Simulation summary

| compound | space group | case | functional | remark | result | experiment |
|---|---|---|---|---|---|---|
| UBi2 | P4/nmm | - | HISS | not the ground state | theoretical Eg 0.00 eV | band gap 0 eV (a metal, no gap) |
| tetragonal BaCa2GaO4F | I4/mcm | under biaxial strain of -2% in the (001) plane | DFT (PBEsol) | - | elastic strain energy 8.050 meV per atom; half-trace of the in-plane stress tensor (compression negative) -4.643 GPa | - |
| orthorhombic Sr2Mn4GaSi3 | Amm2 | - | PBEsol+DMFT | - | maximum PM-phase persistent d-shell moment 2.229 μ_B; largest unscreened (instantaneous) d-shell local moment 2.798 μ_B | - |
| rhombohedral CaIn2BaCl6 | R3 | - | r2SCAN meta-GGA | - | reciprocal of the direction-averaged inverse hole effective mass 4.047 m_e | - |